Calculated properties

B2 RuGa [#221] / PET-OMat (a learned potential that was trained on PBE), at its own relaxed structure and not DFT's / mean atomic volume 13.9 Å^3/atom; vs lab value: volume 13.64 Å³/atom (diffraction)
hexagonal close-packed rhenium / PBE+D3 / mean atomic volume 14.7 Å^3/atom; vs lab value: volume 14.71 Å³/atom (diffraction)
FeSiO3 [Pbca] / DFT-LDA (remark: it relaxed far from the starting structure) / calculated energy gap 0.00 eV
ilmenite NiTiO3 [R-3] / r²SCAN+D4 / site-resolved spin magnetic moment of Ni 1.62 Bohr magnetons; vs lab value: ordered moment 2.25 μB (powder, for Ni, neutron diffraction)
orthorhombic CsYHgSe3 [#63] / r²SCAN+D4 / length of lattice vector a 4.252 Å / lattice constant b 15.985 Å / cell length c 11.077 Å; vs lab value: a = 4.223, b = 15.839, c = 10.997 Å (153 K, diffraction, on the paper's own axes)
inverse spinel triiron tetraoxide / optB86b-vdW / site-resolved spin magnetic moment of Fe 3.37 Bohr magnetons; vs lab value: ordered moment 3.82 μB (single crystal, for Fe, 298 K, A (tetrahedral) site, 1.2% Ti, room temperature uncertain)
farringtonite magnesium orthophosphate [#14] / r2SCAN meta-GGA / binding energy per atom relative to free atoms 5.52 eV/atom
stibnite diantimony trisulfide / PBE+D3 / longitudinal sound velocity 3.53 km/s / S-wave velocity V_S 2.02 km/s / Debye characteristic temperature 227 K; vs lab value: Debye temperature 310 K (orthorhombic)
tetragonal Tl2TeBr6 [#128] / vdW-DF2 / mean atomic volume 36.9 Å^3/atom; vs lab value: volume 33.10 Å³/atom (diffraction)
orthorhombic LiMgVO4 [#63] / HSE06 hybrid DFT / mean atomic volume 10.7 Å^3/atom; vs lab value: volume 10.80 Å³/atom (293 K, diffraction)
tetragonal barium molybdate(VI) / r²SCAN+D3 / highest Γ-point phonon frequency including LO-TO splitting 916 cm-1
brownmillerite Sr2Co2O5 [#46] / vdW-DF3-opt2 / bulk modulus B 111 GPa
orthorhombic Fe4O5 [#63] / RPBE / mean atomic volume 10.2 Å^3/atom; vs lab value: volume 9.94 Å³/atom (diffraction)
In6S7 [P21/m] / revTPSS / heat of formation -0.55 eV/atom
CaF2-type cobalt disilicide / AM05 / mean atomic volume 12.4 Å^3/atom; vs lab value: volume 12.87 Å³/atom (diffraction)
rhombohedral perovskite lanthanum aluminium oxide / r2SCAN meta-GGA / binding energy per atom relative to free atoms 6.82 eV/atom
inverse spinel NiFe2O4 [Imma] / HSE06 hybrid DFT / magnetic moment per atom 0.29 μB/atom; vs lab value: NiFe2O4 (inverse spinel, Fd-3m): saturation moment per atom 0.343 μB (0 K)
orthorhombic Ba5In4Te4S7 [#44], lattice parameters and atomic positions from r2SCAN+rVV10 / r²SCANh / calculated energy gap 2.19 eV; vs lab value: band gap 2.13 eV (optical absorption edge)
perovskite potassium trifluoronickelate [#221] / HSE06 hybrid DFT / bulk modulus B 82 GPa; vs lab value: bulk modulus 85.07 GPa (cubic perovskite, 298 K, adiabatic, from single-crystal elastic constants, ultrasonic pulse)
CdI2-type titanium(II) chloride / GGA-PBE / calculated energy gap 0.00 eV
YAu3 [Pmmn] / r²SCAN+D4 / heat of formation -0.76 eV/atom
β-uranic oxide / r2SCAN meta-GGA / calculated energy gap 1.72 eV; vs lab value: band gap 2.17 eV (experimental value quoted from Idriss)
C14 CaMg2 / r²SCAN+rVV10 / heat of formation -0.13 eV/atom; vs lab value: formation enthalpy -40.2 kJ/mol (Laves phase, 298 K, Sn solution calorimetry)
MnGeP2 [I-42d] / HSE06+D3 (remark: D3 may have made this false) / site-resolved spin magnetic moment of Mn 4.12 Bohr magnetons
hexagonal barium manganese trioxide [#186], after r2SCAN+U structural relaxation / G₀W₀@r²SCAN+U / calculated energy gap 4.21 eV
α-BIBO [#5] / r2SCAN meta-GGA / mean atomic volume 11.4 Å^3/atom; vs lab value: volume 11.13 Å³/atom (diffraction)
orthorhombic disilver chromate / vdW-DF-cx / length of lattice vector a 9.915 Å / lattice constant b 6.907 Å / cell length c 5.508 Å; vs lab value: a = 10.063, b = 7.029, c = 5.54 Å (on the paper's own axes)
SiS2-type beryllium dibromide / LAK / length of lattice vector a 5.563 Å / lattice constant b 10.411 Å / cell length c 5.584 Å; vs lab value: a = 5.569, b = 10.405, c = 5.543 Å (diffraction, on the paper's own axes)
tetragonal HfAg [#129] / r²SCAN-L / mean atomic volume 19.6 Å^3/atom
tetragonal Zn3P2S8 [#118] / BLYP / mean atomic volume 23.8 Å^3/atom; vs lab value: volume 21.31 Å³/atom (diffraction)
monoclinic dipotassium trimolybdate [#15] / HSEsol / calculated energy gap 4.99 eV
rhombohedral dibismuth triselenide [#166] / r²SCAN0 / calculated minimum direct band gap 1.79 eV; vs lab value: band gap 0.27 eV (tetradymite, 298 K)